Simulation summary

Crystal; Space group; measured; Functional; Remark; Result
La3InSi; Pm-3m; -; PBE; -; "Poisson's ratio from the Hill-averaged bulk and shear moduli 0.263; polycrystalline P-wave velocity 3.601 km s⁻¹; transverse wave speed cT in a polycrystalline solid 2.042 km s⁻¹; elastic Debye temperature θD 202.8 K"
cubic Cs2NaAlCl6; Fm-3m; -; PBE; -; "Poisson's ratio from the Hill-averaged bulk and shear moduli 0.259; polycrystalline P-wave velocity 3.375 km s⁻¹; transverse wave speed cT in a polycrystalline solid 1.923 km s⁻¹; elastic Debye temperature θD 208.5 K"
diamond-cubic germanium; -; Poisson's ratio = 0.207 (isotropic average of measured elastic constants), Vickers hardness = 780 kgf/mm² (diamond), longitudinal speed of sound = 5400 m/s (low frequency), transverse speed of sound = 3.2 km/s (cubic), Debye temperature = 360 K (3-layer polytype, calorimetric, fitted where Cm = half of 3R); PBE; -; "Poisson's ratio from the Hill-averaged bulk and shear moduli 0.204; empirical-model Hv 6.578 GPa; polycrystalline P-wave velocity 4.846 km s⁻¹; transverse wave speed cT in a polycrystalline solid 2.954 km s⁻¹; elastic Debye temperature θD 336.0 K"
rock salt lead(II) telluride; -; Poisson's ratio = 0.26, longitudinal speed of sound = 2900 m/s, or 2.9 km/s (NaCl type), transverse speed of sound = 1610 m/s (300 K, ultrasonic pulse-echo), Debye temperature = 127 K (NaCl type, 298 K, diffraction, X-ray Debye-Waller factors); PBEsol; -; "Poisson's ratio from the Hill-averaged bulk and shear moduli 0.247; polycrystalline P-wave velocity 3.136 km s⁻¹; transverse wave speed cT in a polycrystalline solid 1.818 km s⁻¹; elastic Debye temperature θD 186.7 K"
spinel zirconium(IV) nitride; -; -; PBEsol; -; "Poisson's ratio from the Hill-averaged bulk and shear moduli 0.328; polycrystalline P-wave velocity 7.509 km s⁻¹; transverse wave speed cT in a polycrystalline solid 3.799 km s⁻¹; elastic Debye temperature θD 533.8 K"
NaCl-type cadmium(II) sulfide; -; "CdS (P63mc): Poisson's ratio = 0.364 (isotropic average of measured elastic constants), longitudinal speed of sound = 4.25 km/s (single crystal, low temperature, resonant Brillouin scattering); CdS (hexagonal, point group 6mm, P63mc): transverse speed of sound = 1800 m/s, or 1.8 km/s (single crystal, shear mode); CdS (wurtzite, P63mc): Debye temperature = 219 K (0 K)"; r2SCAN+rVV10; -; "Poisson's ratio from the Hill-averaged bulk and shear moduli 0.299; polycrystalline P-wave velocity 4.840 km s⁻¹; transverse wave speed cT in a polycrystalline solid 2.594 km s⁻¹; elastic Debye temperature θD 317.0 K"
low quartz (silicon dioxide); -; Poisson's ratio = 0.082 (trigonal, polycrystal, 293 K); PBEsol; doubtful; Poisson's ratio from the Hill-averaged bulk and shear moduli 0.060
cubic ordered Sn0.125Si0.875; P-43m; -; PBE; -; "Poisson's ratio from the Hill-averaged bulk and shear moduli 0.222; empirical-model Hv 8.112 GPa; polycrystalline P-wave velocity 7.121 km s⁻¹; transverse wave speed cT in a polycrystalline solid 4.258 km s⁻¹; elastic Debye temperature θD 500.0 K"